Calculated properties

According to HSE06+D3, AlInSi2Te6 (space group P312) has a calculated bandgap of 1.2 eV.
According to DFT-HSE06, orthorhombic V₂NbSb (space group Ama2, No. 40) has a K0 of 190 GPa.
At the DFT-r2SCAN level, monoclinic Al₈Ta₂W (space group C2/m, No. 12) (-2% uniaxial strain along [001]) shows a longest Al bond length in the first coordination shell of 2.927 Å and an avg. transverse strain εT of 0.606 %.
According to HSE06+D3, CCl3F3Si (space group C2/m) has an a-axis lattice constant of 11.88 Å, a b-axis length of 9.379 Å, a c of 6.328 Å, a density of 1.917 g cm⁻³, an avg. NN distance rNN of 1.669 Å and an angle between the a and c axes of the conventional cell of 92.56 degrees. In experiments on CCl3F3Si (C2/m), a = 11.644, b = 9.383, c = 6.227 Å (single crystal, single-crystal X-ray diffraction, on the paper's own axes).
According to OFR2, rhombohedral Sn₃C₆Si₅ (space group R3m, No. 160) has a density of states within about 0.4 eV of the Fermi energy of 0.162 states/eV per atom.
According to DFT-r2SCAN, Zr3Ti5Si8 (space group Pm) has a density of states within about 0.4 eV of the Fermi energy of 0.351 states/eV per atom.
According to DFT-HSE06, trigonal Al₄AgCo₃ (space group P3m1, No. 156) (remark: doubtful: it includes the strain energy of another functional's geometry) has a formation energy of 0.0 eV atom⁻¹.
At the r²SCAN+rVV10 level, Ru3Al2Si (space group Cmmm) (+1.5% biaxial strain in the (100) plane) shows a density of states within about 0.2 eV of the Fermi energy of 0.569 states/eV per atom.
At the DFT-PBEsol level, tetragonal AuNi₆Rh (space group P4/mmm, No. 123) shows a total magnetic moment per atom of 0.6 μ_B/atom.
At the DFT-PBEsol level, monoclinic Cu₄Ag₃Co (space group P2/m, No. 10) shows a wavenumber of the lowest-lying optical phonon at the Brillouin zone centre (negative if imaginary) of 23.66 cm⁻¹.
At the PET-OMAD-S (machine-learned potential) level, trigonal AlGaN₂ (space group P3m1, No. 156) (P3m1 order with 12% unlike pairs) shows a cell volume per atom of 11 Å³ per atom.
At the DFT-r2SCAN level, monoclinic BiCoZr₃ (space group P2₁/m, No. 11) shows an a-axis lattice constant of 7.620 Å, a b-axis length of 3.991 Å, a c of 7.799 Å, a density of 8.466 g cm⁻³, an avg. NN distance rNN of 2.624 Å and an angle between the a and c axes of the conventional cell of 116.4 degrees.
According to DFT-PBEsol, Na4GaCl5 (space group C2/m) (+2% biaxial strain in the (001) plane) has a cell volume per atom of 23 Å³ per atom.
At the r²SCAN+D3(BJ)-ATM level, C2H6N4Se2 (space group P21/c) (at 1.5 GPa) shows a calculated bandgap of 1.4 eV.
According to HSE12, monoclinic MoZrTi₂S₈ (space group P2/m, No. 10) has a calculated bandgap of 0.0 eV.
According to DFT-PBEsol, rhombohedral Al₃B₄N₇ (space group R3m, No. 160) (-1% uniaxial strain along [11-20]) has a calculated smallest valence-to-conduction band gap at the same k-point of 3.726 eV.